L12 Ni3Pt [Pm-3m], (211) surface; r2SCAN; workfunction: 4.69 eV
hexagonal Ti2Ge(11-21) surface [P-62m]; the study of adsorption in HSE06 (starting from r²SCAN's structures); ΔE_ads(OH) at the HSE06 level: -2.90 eV; chlorine adsorption energy calculated with the HSE06 hybrid functional: -3.14 eV; atomic chlorine adsorption energy minus OH adsorption energy with the HSE06 hybrid functional: -0.238 eV
monoclinic Ni2Co3O8 [C2/m]; r2SCAN; computed electronic band gap: 0.00 eV
orthorhombic yttrium disilicide [Cmcm]; r2SCAN; compression modulus: 87 GPa
cubic Bi3Al5O12 [Ia-3d]; PBE0; atomic volume: 11.5 Å³/atom
orthorhombic LaHo2Si4(001) surface [Immm]; r2SCAN; workfunction: 2.61 eV
orthorhombic Ta2V3Si3(101) surface [Ibam]; r2SCAN; surface energy γ: 2.50 J m-2
orthorhombic MgIn2GeN4(010) surface [Pmn21], against: InP; HSE06, as a correction to r²SCAN+rVV10 (remark: about 0.3 eV less on a face of like energy); IP (HSE06): 5.92 eV; electron affinity (EA) from the HSE06 hybrid functional: 3.82 eV
triclinic TcHg8As7P8 [P1]; r²SCAN+rVV10; magnetization M: 0.00 μB/atom
L12 ScIr3 [Pm-3m]; r²SCAN+rVV10; atomic volume: 14.9 Å³/atom
CoTa2O6 [P42/mnm]; HSE06; computed electronic band gap: 3.97 eV [experiment: band gap 3.22 eV (trirutile, powder, UV-Vis diffuse reflectance)]
RbCO2N5 [Cc]; r2SCAN; compression modulus: 15 GPa
tetragonal LaMn2Ge2(112) surface [I4/mmm]; r2SCAN; workfunction: 3.97 eV
orthorhombic Cu2CdSnTe2S2 [Fmm2]; r²SCANh; atomic volume: 25.4 Å³/atom
monoclinic Ba6Ge2O [P21/c], H_{i}; r²SCAN, against HSE06's band edges; formation energy of interstitial H⁺ with the Fermi level at the valence band maximum: -0.58 eV
orthorhombic Sr3Al3Si2 [Cmcm]; r2SCAN; atomic volume: 26.8 Å³/atom
Co5Ga3 [Cmmm], (221) surface; r2SCAN; workfunction: 4.70 eV
triclinic Cu8Ga7TaO16 [P1]; r2SCAN; formation enthalpy: -1.39 eV atom⁻¹
tetragonal Ag2BeSiS4 [I-4], C_{i}; the study of a defect (r²SCAN, against HSE06's band edges); E_f(defect) at EF = (EV + EC)/2 for the most favorable chemical potentials: 3.83 eV; interstitial formation energy at mid-gap (elemental reference): 3.83 eV
monoclinic Na4CoO3 [Cc], neutral V_{O}; r²SCAN+U; net magnetic moment of the vacancy supercell relative to the pristine supercell: 0.00 μ_B
orthorhombic Nd3MoO7 [P212121]; HSE06; atomic volume: 14.3 Å³/atom
tetragonal AgZn2AlS4 [I-42m]; HSE06 with spin-orbit coupling where it matters, at 300 K; valence-band DOS effective mass md* from HSE06: 1.77 mₑ
K2TeBr2Cl4 [I4/m]; r²SCAN+rVV10; magnetization M: 0.00 μB/atom
orthorhombic Y4PtCu3 [Pmm2]; r2SCAN; magnetization M: 0.00 μB/atom